Computed values

Measurements on TiC (Fm-3m) find a = 4.329 Å (face-centred cubic) and a density of 4.93 g/cm³ (cubic, 293 K). At the DFT (r2SCAN) level, rock-salt titanium monocarbide (Fm-3m, No. 225) shows a lattice constant a of 4.328 Å, a density of 4.907 g/cm³, a mean distance to the nearest neighbour of 2.164 Å and a mean distance from C to its 6 nearest neighbours of 2.164 Å.

According to rVV10, triclinic VN2F4 (P-1, No. 2) has a lattice constant a of 3.081 Å, a density of 2.403 g/cm³ and a mean distance to the nearest neighbour of 1.630 Å.

At the DFT (r2SCAN) level, HfTiZnIn (P4mm) (-1.2% biaxial strain in the (001) plane) shows a lattice constant a of 2.953 Å, a lattice constant c of 8.315 Å, a density of 9.313 g/cm³, a mean distance to the nearest neighbour of 2.829 Å, a shortest distance from Ti to its first shell of neighbours of 2.747 Å and a longest distance from Ti to its first shell of neighbours of 3.028 Å.

Experimentally, VFe2Ga (Fm-3m) has a = 5.77 Å. At the DFT (PBEsol) level, VFe2Ga (Fm-3m) shows a lattice constant a of 5.645 Å, a density of 8.582 g/cm³ and a mean distance to the nearest neighbour of 2.444 Å.